At the harmonic transition-state theory on r2SCAN+rVV10//rev-vdW-DF2 level, the reaction N2* → 2 N* on Sc/Si-terminated ScSi(010) (axes c < a < b) (remark: the same calculation in rev-vdW-DF2 missed its lab check on barriers; an earlier saddle may be higher; no saddle was found on the path) shows a decadic logarithm of the forward rate coefficient in s⁻¹ at 200 °C of 12.1, a decadic logarithm of the forward rate coefficient in s⁻¹ at 300 °C of 12.2, a decadic logarithm of the forward rate coefficient in s⁻¹ at 400 °C of 12.3 and a log10 of the reactive sticking coefficient at 300 °C of 0.0.

According to HSE06-D3//r2SCAN+rVV10, atomic Br adsorbed on amorphous HfO2 with 6.7 OH per nm² (coverage 0.84 per nm²) (remark: not checked against measurements; the gap nearly closes, so it's sensitive to the cell and method; one small patch, and a learned potential made the glass) has an E_ad (negative values indicate attraction to the surface) of -1.00 eV and an adsorption energy relative to ½ Br₂ of 0.16 eV.

According to LAK on r2SCAN geometries, an O atom (bonded to 2 In and 2 Ga at 2.01 to 2.18 Å) in amorphous In-Ga oxide (In:Ga = 1:1) (defect-free, quenched sample 1) (remark: such values missed their lab check; a learned potential made the glass; the sign means little, as η is near 1) has a ¹⁷O QCC (C_Q) of 2.58 MHz.

According to PBEsol ΔSCF on r2SCAN+rVV10 geometries, a surface Mo atom (bonded to 10 Mo, and to C and S of the adsorbate; 0.2 Å above the adsorbate-free surface's top heavy atom) beside reacted thiophene (rearranged) on Mo(110) (clean surface) (adsorption density 0.89 nm⁻²) (remark: its lab check passed, but had no case like this; other products may be lower) has a Mo 3d5/2 binding energy (referenced to the Fermi level, calibrated to one measured line) of 227.77 eV and a ΔBE(Mo 3d5/2) vs. the substrate peak of -0.13 eV.

According to LAK on r2SCAN geometries, a Zn atom (bonded to 4 O; to 5 O without the defect; 2.52 Å from the defect) at interstitial H (charge +1; as a hydroxyl; nearest metals In at 2.5 Å, Zn at 2.5 Å, Zn at 2.5 Å, Ga at 2.7 Å and Ga at 3.0 Å) in non-crystalline In–Ga–Zn oxide with [In]:[Ga]:[Zn] = 3:1:2 (remark: such values missed their lab check; a learned potential made the glass) has a zinc-67 quadrupolar coupling C_Q of 15.7 MHz.

According to DD-r2SCAN, a H–Cl defect pair (Hᵢ–Cl_O) in baddeleyite (zirconia) (global-minimum configuration found for each charge state) (remark: the supercell may bias an open shell's anisotropy; not checked against measurements) has a lowest diagonal component of the elastic dipole tensor in its principal axes, for charge state -1 and a Fermi level at the valence band edge (positive if it swells the crystal) of 5.4 eV, an intermediate principal double-force moment of the defect (elastic dipole, positive = expansive), charge -1, Fermi level at the top of the valence band of 12.2 eV and a P_max(q = -1, E_F = E_VBM), largest eigenvalue of the elastic dipole tensor (positive = expansion) of 17.6 eV.

At the HSE level, Ag at an interstitial site in alpha-quartz silica (global-minimum configuration found for each charge state) (remark: a doubtful state; not checked against measurements) shows a defect level E(+1/-1) − E_v, hydrostatic strain with ΔV/V₀ = -1.5% of 5.555 eV, a defect level E(+1/-1) − E_v, hydrostatic strain with ΔV/V₀ = +1.5% of 5.456 eV, a thermodynamic transition level ε(+1/-1) relative to the valence band maximum under -2% biaxial strain in the (001) plane of 5.604 eV, a CTL (+1/-1) from the valence band edge at -1% strain, [100] uniaxial loading, most favourable orientation of 5.522 eV and a CTL (+1/-1) from the valence band edge at +1% strain, [100] uniaxial loading, most favourable orientation of 5.459 eV.

According to a collision-limit estimate on PBE0-D3(BJ), the gas-phase reaction [Zn(OSiMe3)2]2 → 2 Zn(OSiMe3)2 (remark: not checked against measurements) has an upper bound on log10(k∞/s⁻¹) at 200 °C of 3.4, an upper bound on log10(k∞/s⁻¹) at 300 °C of 6.7 and an upper bound on log10(k∞/s⁻¹) at 400 °C of 9.0.

At the rev-vdW-DF2 level, γ-zirconium monohydride shows a volume per atom of 12.9 Å3/atom. In the lab, ZrH (P42/mmc) shows a volume of 13.01 Å³/atom (diffraction).

According to r2SCAN+rVV10, wurtzite AlN alloyed with Be and Hf at 8.33% and 8.33% of the cation sites, respectively (stress-free, Al₄₀Be₄Hf₄N₄₈ SQS supercell, one configuration, monodomain) (remark: not checked against measurements) has an e33 piezoelectric coefficient of 1.80 C/m2, an e31 piezoelectric coefficient of -0.70 C/m2, an e15 piezoelectric coefficient of -0.27 C/m2 and an e31,f of -1.39 C/m2.

According to scalar-relativistic Hartree-Fock, an isolated system of one neutral zirconium atom and one neutral lead atom (most stable electronic state found, E = 0 for the dissociated atoms) (remark: not checked against measurements; lacks spin-orbit coupling, which matters here) has an interatomic potential at 1.8 Å of 14.45 eV, an interatomic potential at 2 Å of 6.873 eV, an interatomic potential at 2.2 Å of 2.803 eV, an interatomic potential at 2.4 Å of 0.535 eV and an interatomic potential at 2.6 Å of -0.578 eV.

At the B3LYP-D4/C-PCM with no outer waters level, aqueous [CrO2(OH)2] (tetrahedral, singlet) shows a highest harmonic frequency of 3702 cm-1.

According to transition-state theory on HSE06-D3(BJ)//r2SCAN+rVV10, the reaction O-H* + HfCpCl3 → O-Hf(C5H5)Cl2* + HCl (HfCpCl3 = trichloro(cyclopentadienyl)hafnium) on OH-terminated amorphous Al₂O₃ (7.2 OH nm⁻²) (1.11 nm² supercell, gas pressure 10 Pa) (remark: r2SCAN+rVV10 missed its lab check on sticking probabilities; a higher saddle may lie on the way; a lower path may exist; includes a surface proton's move; one patch of a glass that a learned potential made; other bonds change too; the slab has a lower form; with estimated vibrations) has a log10 of the net turnover frequency in s⁻¹ at 150 °C, neglecting competing reactions of 2.7, a log10 of the net turnover frequency in s⁻¹ at 250 °C, neglecting competing reactions of 4.0, a log10 of the net turnover frequency in s⁻¹ at 350 °C, neglecting competing reactions of 4.0 and a log10 of the net turnover frequency in s⁻¹ at 450 °C, neglecting competing reactions of 4.0.

At the r²SCAN level, an O atom (bonded to 4 Zn at 1.94 to 1.97 Å) in non-crystalline In–Ga–Zn oxide with [In]:[Ga]:[Zn] = 2:1:3 (sample 1, generated by quenching, no defect introduced) (remark: such values missed their lab check; a learned potential made the glass) shows a ¹⁷O QCC (C_Q) of -1.67 MHz and an asymmetry η_Q of the quadrupole coupling tensor of 0.65.

At the LAK on r2SCAN geometries level, a Zn atom (bonded to 4 O; 3.43 Å from the defect) at an O vacancy holding two H (charge +2; as one H on metal and a hydroxyl; the missing O was bonded to 2 In and 1 Zn; nearest metals In at 2.1 Å, Zn at 2.1 Å, In at 2.2 Å, Ga at 2.9 Å and Zn at 3.4 Å) in amorphous phase of InGaZnO₄ (3 K/ps quench) (remark: such values missed their lab check; a learned potential made the glass) shows a zinc-67 quadrupolar coupling C_Q of -22.2 MHz.

According to scalar-relativistic r2SCAN, an isolated system of one neutral lithium atom and one neutral xenon atom (lowest electronic state found, unrestricted calculation) has a ⟨S²⟩ at 1.4 Å of 0.75, a ⟨S²⟩ at 1.5 Å of 0.75, a ⟨S²⟩ at 1.6 Å of 0.75, a ⟨S²⟩ at 1.8 Å of 0.75, a ⟨S²⟩ at 2 Å of 0.75 and a ⟨S²⟩ at 2.2 Å of 0.75.

At the optB88-vdW on rev-vdW-DF2 geometries level, an ordered monolayer of the thiol C18H38S (R-SH → RS* + H*, R = octadecyl, H* on a surface anion) on pristine (001) facet of monoclinic-phase WO₃ (packing density 1.84 molecules/nm², 1 per supercell) (remark: not checked against measurements; protons moved, so the layer isn't quite the equation's product) shows a monolayer formation energy per molecule from the uncoated substrate and the vapor (negative values favorable) of -2.99 eV.

According to ωB97X-D3(BJ), the initial complex formed between SiH₃CH₃ and SiH₂ in the gas phase en route to the insertion product CH₃SiH₂SiH₃ (spin-zero state) has a scissile Si–H bond distance of 1.60 angstrom, a Si-H Mayer bond order (bond broken by the reaction) of 0.55, a Si–Si distance (bond formed in the reaction) of 2.58 angstrom, a MBO(Si–Si) for the bond made in the reaction of 0.52, a Si-H bond distance (bond that forms during the reaction) of 1.75 angstrom and a Mayer bond order of the Si–H bond formed in the reaction of 0.40.

According to a collision-limit estimate on r2SCAN-D4//PBE0-D3(BJ), the gas-phase reaction GaH2 → GaH + H (remark: not checked against measurements) has an upper bound on log10(k∞/s⁻¹) at 200 °C of -5.1, an upper bound on log10(k∞/s⁻¹) at 300 °C of -1.5 and an upper bound on log10(k∞/s⁻¹) at 400 °C of 1.0.

According to ωB97M-V//ωB97X-D3(BJ), the reaction Sc(SH)₃(g) + e⁻ → Sc(SH)₂(g) + SH⁺(g) + 2e⁻ (remark: not checked against measurements) has a 0 K thermochemical threshold energy of 14.25 eV.

According to LAK with a full core hole on r2SCAN geometries, an O atom (neighbours In at 2.11 Å (which has 6 O), In at 2.17 Å (6 O), In at 2.17 Å (6 O)) in amorphous In-Ga-O with In:Ga = 3:1 (defect-free quenched configuration #4, spectral broadening 1 eV, measured ZnO peak used as the energy calibration standard) (remark: such values missed their lab check; a learned potential made the glass) has an O K-edge absorption threshold (taken at a cross-section of 0.25 Mb) of 531.50 eV, a center of mass of the O K-edge XAS spectrum between 528 and 548 eV of 538.07 eV, a photon energy of the 1st of 2 absorption maxima at the oxygen K edge of 533.3 eV and an O K-edge photoabsorption peak location (no. 2 of 2) of 538.3 eV.

At the HSE06 ΔSCF on r2SCAN geometries level, non-crystalline In–Ga–Zn oxide with [In]:[Ga]:[Zn] = 2:1:1 (sample 2, generated by quenching, no defect introduced) (remark: such values missed their lab check; a learned potential made the glass) shows a Δ(ΔBE) vs. crystalline In₂O₃ (mean O 1s BE minus mean In 3d BE) of 0.01 eV, a shift in mean XPS binding energy difference (O 1s − Ga 2p), referenced to crystalline β-phase Ga₂O₃ of -0.30 eV and a Δ(ΔBE) vs. crystalline ZnO (mean O 1s BE minus mean Zn 2p BE) of -0.39 eV.

According to scalar-relativistic Hartree-Fock, an isolated pair of neutral F and Kr atoms (lowest electronic state found, relative to the separate atoms) (remark: not checked against measurements) has an interatomic potential at 1 Å of 50.35 eV, an interatomic potential at 1.1 Å of 31.53 eV, an interatomic potential at 1.2 Å of 20.51 eV, an interatomic potential at 1.3 Å of 13.85 eV, an interatomic potential at 1.4 Å of 9.657 eV and an interatomic potential at 1.5 Å of 6.888 eV.

At the PBEsol on rescaled r2SCAN geometries level, a free-standing 1.08 nm thick (111) film of RhSi (rhodium silicide) (space group P2₁3) (asymmetric slab of 16 atomic layers, Rh-terminated top surface cut 0.81 Å above the next Si layer, T = 300 K, transport along [101̄]) (remark: not checked against measurements) shows a Sharvin conductance per unit width of 2.90 G₀/nm, a ballistic conductance per unit cross-sectional area of 0.208 ×10¹⁵ S/m², a bulk-normalized ballistic conductance per area of 2.07 and a conductivity normalised by its bulk value at the same constant τ of 0.966.

At the HSE06 ΔSCF on r2SCAN+rVV10 geometries level, a C atom (in C9H24HfN3; bonded to 2 H, N and C; one of 3 alike) of the adsorbed product of the step Si-H* + Hf(NEtMe)4 → Si-Hf(NEtMe)3* + HNEtMe on H-terminated Si(111) (one H per top-layer Si atom) (adsorption density 0.87 nm⁻²) (remark: its lab check passed, but had no case like this; the product may have lower forms) shows a binding energy E_b of the carbon 1s level with respect to the vacuum level of the surface without adsorbates (calibrated to one measured line) of 290.89 eV.

According to ωB97M-V//ωB97X-D3(BJ), the gas-phase dissociation LiH⁺ (in loosely held pieces) → Li + H⁺ (remark: not checked against measurements) has an E_diss at 0 K of 8.17 eV.

According to HSE06 (relaxed in HSE06), one H2O molecule incorporated in a-In₂O₃ (intact or as two OH groups) (at a site beside a void where it rests at charge 0 as two hydroxyls, with O bonded to In at 2.20 Å, In at 2.23 Å, and O bonded to In at 2.20 Å, In at 2.35 Å, In at 2.42 Å, Fermi level at the conduction band minimum, against water vapour) (remark: a learned potential made the glass; not checked against measurements, and a related check on crystals missed; without dispersion; one site in one model) has a defect formation energy E^f[X^q] for q = 0 of -1.26 eV.

According to ωB97X-D3(BJ), gaseous POBr2⁺ (singlet, cation of: dibromooxophosphorus) has a zero-point energy of 0.195 eV.

At the ωB97M-V//ωB97X-D3(BJ) level, the gas-phase dissociation Mo(iPrCp)2H⁺ (rearranged) → Mo(iPrCp)H⁺ + iPrCp (remark: not checked against measurements; a ground state's spin is unsure) shows an E_diss at 0 K of 5.28 eV.

According to r²SCAN, C1 P1 V3 (space group Cmcm) (a < c < b) has a lattice parameter a of 3.109 angstrom, a b-axis lattice constant of 9.623 angstrom and a unit cell dimension c of 7.478 angstrom.

At the scalar-relativistic CCSD(T) level, an isolated system of one neutral chromium atom and one neutral ruthenium atom (most stable electronic state found, E = 0 for the dissociated atoms) (remark: not checked against measurements) shows an interatomic potential at 2 Å of -1.629 eV.

According to HSE06 + transition-state theory with r2SCAN prefactors, V_O defect in amorphous Ga-Zn oxide, Ga/Zn = 1/5 (sample #4, 150 atoms) (remark: a learned potential made the glass; not checked against measurements) has a log10 D (cm²/s) at 100 °C, E_F at the CBM, with trapping in charge state 0 of -23.4, a log10 D (cm²/s) at 200 °C, E_F at the CBM, with trapping in charge state 0 of -18.5, a log10 D (cm²/s) at 300 °C, E_F at the CBM, with trapping in charge state 0 of -15.3 and a log10 D (cm²/s) at 400 °C, E_F at the CBM, with trapping in charge state 0 of -13.1.